compound, space group, system, functional, remark, result, lab value
In3Ga2As5, R3m, -, Hartree-Fock, -, calculated smallest direct gap 6.058 eV, -
Pd₅ZnSe, No. 123, -, HSE06 hybrid DFT, -, calculated band gap 0.00 eV, -
ZrTa2NbSi2, Cm, -, r2SCAN meta-GGA, -, volume 16.8 Å³ per atom, -
NbAs₂, No. 12, -, optB86b-vdW, -, volume 18.2 Å³ per atom, "volume 18.01 Å³/atom (295 K, diffraction)"
HgSb₂S₂Cl₂, No. 12, -, DFT (PBEsol), -, bulk modulus 18 GPa, -
SrGaSi, Pmmm, -, r2SCAN meta-GGA, -, lattice constant a 4.177 Å; lattice constant b 4.747 Å; lattice constant c 7.229 Å; density 4.296 g/cm³; mean distance to the nearest neighbour 2.715 Å, -
CuIn₄Sb₄S, No. 160, -, PET-OMat-S (machine-learned potential), without LO-TO splitting, highest zone-center phonon frequency 287 cm⁻¹, -
Co₂FeGa, No. 123, -, PET-OMat-S (machine-learned potential), -, bulk modulus 178 GPa, -
PbBr₃, No. 12, +3.38% shear deformation between [100] and [010], evGW0@PBEsol, -, calculated smallest direct gap 3.635 eV, -
MgGeN2, R3m, +1% uniaxial strain along [0001], DFT (PBEsol), -, "energy relative to the unstrained cell 1.006 meV/atom; uniaxial stress, positive in tension 2.755 GPa", -
ScIn2N3, P-3m1, -1% biaxial strain in the (0001) plane, DFT (PBEsol), -, calculated band gap 1.21 eV, -
B2 BaTe, -, external pressure of 6 GPa, DFT (PBEsol), without LO-TO splitting, highest zone-center phonon frequency 101 cm⁻¹, -
ordered Pb₂ZnSe₂.₅Te₀.₅, No. 164, in the unit cell of Pb₄Cd₂Se₅Te, DFT-LDA, -, calculated band gap 0.00 eV, -
Sn₂GeSTe₂, No. 156, external pressure of 8 GPa, r2SCAN meta-GGA, -, lattice constant a 4.115 Å; lattice constant c 10.05 Å; density 6.729 g/cm³; mean distance to the nearest neighbour 2.830 Å; shortest distance from S to its first shell of neighbours 2.722 Å; longest distance from S to its first shell of neighbours 2.787 Å, -
Ca4BiTe2Br, I4/mmm, -, PET-OMat-S (machine-learned potential), -, elastic constant C44 15.71 GPa; Poisson's ratio (Hill average) 0.239; longitudinal speed of sound in a polycrystal 3.612 km/s; transverse speed of sound in a polycrystal 2.115 km/s; elastic Debye temperature 218.2 K, -
Li₃Hf₂ZrSe₆, No. 162, -, r2SCAN meta-GGA, -, density 6.534 g/cm³; mean distance to the nearest neighbour 2.709 Å; lattice constant a 6.456 Å; lattice constant c 6.638 Å; mean distance from Zr to its 6 nearest neighbours 2.730 Å; mean distance from Hf to its 6 nearest neighbours 2.701 Å, -
Li₂AcBSe₄, No. 121, -, DFT (PBEsol), -, elastic constant C33 77.41 GPa; elastic constant C44 28.09 GPa; highest zone-centre vibration of the computed cell 558.6 cm⁻¹; Poisson's ratio (Hill average) 0.278; longitudinal speed of sound in a polycrystal 4.119 km/s; transverse speed of sound in a polycrystal 2.286 km/s, -
Rb₂HfCl₄Br₂, No. 139, -, r2SCAN meta-GGA, -, density 3.849 g/cm³; mean distance to the nearest neighbour 2.756 Å; lattice constant a 7.320 Å; lattice constant c 10.48 Å; mean distance from the Hf site to its 6 nearest neighbours 2.506 Å, -
ScAu4Zn3, P4/mmm, -, PET-OMAD-S (machine-learned potential), -, lowest optical phonon at the zone centre (negative if imaginary) 28.68 cm⁻¹, -
Sc2InAl2GaN6, Pm, -, evGW0@r2SCAN, -, calculated band gap 3.17 eV, -
Sr₄MgS₅, No. 139, -, rSCAN, doubtful: it includes the strain energy of another functional's geometry, formation energy -2.21 eV per atom, -
CaIn₂SiGe, No. 12, -, DFT (PBEsol), without LO-TO splitting, highest zone-center phonon frequency 286 cm⁻¹, -
MoPbO4, P213, -, DFT-LDA, doubtful: it includes the strain energy of another functional's geometry, formation energy -2.04 eV per atom, "MoPbO4 (wulfenite, I41/a): formation enthalpy -1051.9 kJ/mol, or -1.817 eV/atom (298.15 K)"
CoRh₂Ni₃Zn₆, No. 71, -, r2SCAN meta-GGA, -, density 9.495 g/cm³; mean distance to the nearest neighbour 2.476 Å; lattice constant a 4.093 Å; lattice constant b 5.798 Å; lattice constant c 12.28 Å; mean distance from Rh to its 8 nearest neighbours 2.531 Å, -
Al₂InP₃, No. 182, "ε_biax = -3.6% in the (101̄0) plane, all other strains zero", DFT-LDA, -, calculated band gap 0.00 eV, -
Au₃TlTiS₄, No. 215, -, DFT (PBEsol), -, static dielectric constant 11.5, -
KAgTe, No. 194, -, DFT (PBEsol), -, bulk modulus 27 GPa, -
TiNbRu₃Ag, No. 38, -, HISS, -, volume 14.8 Å³ per atom, -
HfAl₇, No. 225, in the unit cell of HfGa₇, DFT (PBEsol), -, resistivity at 300 K 18.0 μΩ cm, -
Mn₃Fe₅, No. 155, -, r2SCAN meta-GGA, -, volume 13.2 Å³ per atom, -
ScAlTa₂O₈, No. 65, -, MACE-MPA-0 (machine-learned potential), -, lowest optical phonon at the zone centre (negative if imaginary) 37.40 cm⁻¹, -
Co₂Zn₂Ge, No. 164, -2.4% axial strain in the [112̄0] direction, optPBE-vdW, -, calculated band gap 0.00 eV, -